CdI2-type tin diselenide, freestanding sheet, 5 layers
functional: PBE+D3(BJ)
electron affinity (EA): 5.3 eV
lab value: SnSe2 (P-3m1): electron affinity = 5.18 eV (n-type)

Sc3Al2N5 (space group No. 12)
functional: GGA-PBE
theoretical bandgap: 0.6 eV

AlIn3P4 (space group P-43m), neutral P interstitial, 32-atom cell
functional: RPBE
net spin magnetisation per cell: 1 Bohr magnetons
largest local magnetic moment (spin contribution): 0.484 Bohr magnetons

(100)-oriented HfSnO4 surface (space group No. 65), 6.8 Å film
functional: HSE06@PBE
ionization potential (IP): 8.9 eV

HfGeO4 (space group Cmmm)
functional: GGA-PBE
average volume per atom: 11 Å^3/atom
lab value: HfGeO4 (I41/a): volume = 10.34 Å³/atom (diffraction)

Hf2CH (space group No. 166)
functional: SevenNet-l3i5 (machine-learned potential)
average volume per atom: 12 Å^3/atom

lithium gallate (space group No. 92)
functional: GGA-PBE
remark: doubtful
direction-averaged hole mass mh (harmonic mean): 1.892 m₀

(0001)-oriented alpha-zirconium surface, 5.2 Å film
functional: EAM (force field)
surface energy σ: 1.5 J/m²
lab value: Zr (α (hcp), P63/mmc): mean surface energy = 1.9 J/m²